First-principles data

With PBEsol, we obtain for Ni7AuIn4 (space group P-6m2, #187) a volume of 14.3 Å³/atom.
Calculations on ZrCo2Al (space group Pm-3m, #221) with r2SCAN (remark: doubtful) yield a B0 of 151 GPa.
With SevenNet-l3i5 (machine-learned potential), we obtain for Co2PtNi (space group Amm2, #38) (remark: without LO-TO splitting) a maximum zone-center phonon frequency (no LO-TO splitting) of 260 cm-1.
With PBEsol, we obtain for IrCo2 (space group Fd-3m, #227) a net spin moment of 1.48 μB per atom.
Calculations on CoPd2IrGe8 (space group C2, #5) (at p = 3 GPa) with MS-PBEl yield a density of states within about 0.4 eV of the Fermi energy of 0.296 states/eV per atom.
With r2SCAN, we obtain for rock-salt cadmium telluride (uniaxially strained by -0.8% along [001]) a volume of 28.0 Å³/atom. Measurements on unstrained CdTe (F-43m) find a volume of 34.01 Å³/atom (diffraction).
Calculations on AgCu (space group P4/mmm) with PET-OMAD-S (machine-learned potential) yield a shear modulus (VRH average) of 41.60 GPa, a Hill-averaged Young's modulus of 112.8 GPa, an elastic stiffness c11 of 196.1 GPa, an elastic stiffness c12 of 85.53 GPa, an elastic stiffness c13 of 119.3 GPa and an elastic stiffness c33 of 143.0 GPa.
With r2SCAN, we obtain for GeBi2Sb2S7 (space group P-3m1, #164) a directionally averaged hole effective mass (harmonic mean) of 0.693 m₀.
With SevenNet-0 (machine-learned potential), we obtain for YInAl2O6 (space group Cm) (remark: without LO-TO splitting) a maximum zone-center phonon frequency (no LO-TO splitting) of 793 cm-1.
Calculations on TaTi5Co2 (space group P-4m2) with HSE06 yield an enthalpy of formation of 0.10 eV/atom.
With r2SCAN, we obtain for MgZn6S6Se (space group R3m, #160) (biaxially strained by -2% in the (0001) plane) a CBM effective mass of 0.20 m₀.
With r2SCAN, we obtain for Ag2ZnGeSe2Te2 (space group C2, #5) (at the lattice parameters of Ag2ZnSiSe2Te2) (remark: doubtful: the gap is so narrow that the bands may be crossed or inverted) a calculated Eg of 0.14 eV.
With PBEsol, we obtain for CrTi2HfC2N2 (space group Cm, #8) (Cm-ordered, unlike-pair fraction 42%) a net spin moment of 0.17 μB per atom.
Calculations on Hf3Si2 (space group P4/mbm, #127) with PET-OMat-S (machine-learned potential) yield a volume of 18.1 Å³/atom.
Calculations on PdNi2In (space group P4/mmm, #123) ((001) biaxial strain, ε∥ = +2%, ε⊥ = 0) with PBEsol yield a net spin moment of 0.15 μB per atom.
With PBEsol, we obtain for Ta5Sb (space group P-62m, #189) a volume of 18.3 Å³/atom.
Calculations on Zr3SiP (space group Cmcm, #63) with HSE06 yield a calculated Eg of 0.00 eV.
With WC, we obtain for NbAg2 (space group Immm, #71) (remark: doubtful) a mean magnitude of the group velocity on the Fermi surface of 3.368 10⁵ m/s.
With r2SCAN, we obtain for K2ZrCu2S4 (space group C2/m, #12) an enthalpy of formation of -1.31 eV/atom.
Calculations on SrAgSn (space group P-6m2, #187) with MACE-MPA-0 (machine-learned potential) yield a minimum optical phonon frequency ω_min at the Γ point (imaginary modes negative) of 69.47 cm-1.
Calculations on Mg2Ta2O7 (space group C2/m) (-1.5% uniaxial strain along [100]) with optB88-vdW yield a calculated minimum direct energy gap of 3.933 eV.
With r2SCAN, we obtain for GdAu6Si2 (space group P4/mmm, #123) an enthalpy of formation of -0.36 eV/atom.
Calculations on Ta2VN3 (space group P-6, #174) with PET-OMat-S (machine-learned potential) yield an elastic stiffness c44 of 151.2 GPa, a νH of 0.275, a polycrystalline longitudinal sound velocity of 6.425 km/s, a transverse sound velocity vt of the polycrystalline aggregate of 3.582 km/s and a Debye temperature from elastic wave velocities of 536.6 K.
With HSE06, we obtain for ordered Hg0.8Zn0.2Se0.2Te0.8 (space group Cm, #8) a calculated Eg of 0.28 eV.